Within PBE+D3, zinc-blende CdS [F-43m] is found to have a calculated smallest direct gap of 1.12 eV. In the lab, it shows a band gap of 2.41 eV (cubic).
Within GGA-PBEsol, Ag7AsS6 [P213] is found to have a calculated smallest direct gap of 0.39 eV.
Ag$_2$KSbS$_3$ [P-1, triclinic] (r2SCAN-optimized structure) was studied in LC-ωPBE, where its calculated smallest direct gap equals 7.22 eV.
Al$_2$Fe$_3$Si$_3$O$_{12}$ [Ia-3d, cubic] was studied in PBE+U, where its calculated smallest direct gap equals 3.26 eV.
VCu$_2$RbS$_4$ [Ama2, orthorhombic] (r2SCAN-optimized structure) was studied in G0W0@r2SCAN, where its calculated smallest direct gap equals 2.19 eV. Experimentally, it has a band gap of 1.45 eV (optical measurement).
chalcopyrite CuAlSe2 [I-42d] (on the r2SCAN structure) was studied in LAK, where its calculated smallest direct gap equals 1.89 eV. Experimentally, it has a band gap of 2.5 eV (optical absorption and thermoreflectance).
Ba2InSbSe5 [Cmc21] (on the r2SCAN+rVV10 structure) was studied in PBEsol-1/2, where its calculated smallest direct gap equals 2.02 eV.
Within r2SCANh, post-perovskite PtCaO$_3$ is found to have a calculated smallest direct gap of 2.80 eV.